{"formula": "hexagonal-diamond Ge", "sg": "No. 194", "xc": "GGA-PBEsol", "bulk modulus B0 [GPa]": 66, "measured": "Ge (Fd-3m): bulk modulus 77.2 GPa"}
{"formula": "rocksalt OSr", "sg": "No. 225", "xc": "GGA-PBEsol", "atomic volume [Å³ per atom]": 16.8, "measured": "volume 17.01 Å³/atom (diffraction)"}
{"formula": "cubic CdS", "sg": "No. 216", "xc": "HSE", "theoretical electronic band gap [eV]": 1.88, "measured": "band gap 2.42 eV (sphalerite, 298 K)"}
{"formula": "rocksalt HfN", "xc": "GGA-PBE", "DOS near EF (about ±0.2 eV) [states/eV per atom]": 0.298, "mean Fermi velocity ⟨vF⟩ [10⁵ m/s]": 11.17}
{"formula": "TaNbC", "sg": "P3m1", "case": "1 + 1 superlattice", "xc": "PET-OMat-S (machine-learned potential)", "enthalpy of formation [eV per atom]": -0.57}
{"formula": "Sc3TiRu4", "sg": "Im-3m", "xc": "GGA-PBEsol", "density ρ [g/cc]": 7.918, "average nearest-neighbor distance ⟨dNN⟩ [angstrom]": 2.714, "a [angstrom]": 6.268, "average distance from Sc to its 8 nearest neighbors [angstrom]": 2.714, "average distance from Ti to its 8 nearest neighbors [angstrom]": 2.714}
{"formula": "rhombohedral CGe", "sg": "No. 166", "case": "under biaxial strain of -2.4% in the (0001) plane", "xc": "GGA-PBEsol", "arithmetic mean of the Voigt and Reuss shear moduli [GPa]": 131.4, "Hill-averaged Young's modulus [GPa]": 322.1, "second-order elastic constant C11 [GPa]": 435.9, "second-order elastic constant C12 [GPa]": 108.5, "second-order elastic constant C13 [GPa]": 55.88, "second-order elastic constant C33 [GPa]": 450.6}
{"formula": "tetragonal CaNSbSr2", "sg": "No. 123", "xc": "PET-OMAD-S (machine-learned potential)", "bulk modulus B0 [GPa]": 53}
{"formula": "tetragonal As2BGa", "sg": "No. 115", "case": "under biaxial strain of +1.2% in the (001) plane", "xc": "MS2", "atomic volume [Å³ per atom]": 18.2}
{"formula": "L10 PdZn", "xc": "PET-OMAD-S (machine-learned potential)", "arithmetic mean of the Voigt and Reuss shear moduli [GPa]": 58.52, "Hill-averaged Young's modulus [GPa]": 155.7, "second-order elastic constant C11 [GPa]": 234.7, "second-order elastic constant C12 [GPa]": 96.65, "second-order elastic constant C13 [GPa]": 134.9, "second-order elastic constant C33 [GPa]": 177.1}
{"formula": "rocksalt SSc", "case": "[001] axis strained uniaxially by +0.8%", "xc": "PET-MAD-S 1.6 (machine-learned potential)", "atomic volume [Å³ per atom]": 17.8, "measured": "unstrained SSc (Fm-3m): volume 17.23 Å³/atom (diffraction)"}
{"formula": "B2 HgLi", "xc": "GGA-PBE", "atomic volume [Å³ per atom]": 18.7, "measured": "volume 17.76 Å³/atom (diffraction)"}